compound, space group, method, remark, result, lab value
Ag₂ZnSiSeTe₃, No. 8, DFT-PBEsol, -, density 5.793 g/cm³; mean distance to the nearest neighbour 2.500 Å; lattice constant a 8.339 Å; lattice constant b 8.468 Å; lattice constant c 7.493 Å; β of the conventional cell 123.4 °, -
CsNbN₂, No. 227, r2SCAN0, -, onset of strong absorption (10 per μm) 3.710 eV; reflectance at 589 nm 17.40 %; refractive index at 589 nm 2.431; extinction coefficient at 589 nm 0.000; refractive index at 193 nm 1.746; extinction coefficient at 193 nm 0.679, -
HgSnS, No. 156, DFT-r2SCAN, doubtful: the gap is so narrow that the bands may be inverted, mean electron mass 0.25 m_e, -
MnTe, P63/mmc, DFT-HSE06, not the ground state, computed band gap 0.00 eV, "band gap = 1.3 eV (roughly, an indirect gap, at liquid-helium temperature, on a bulk sample)"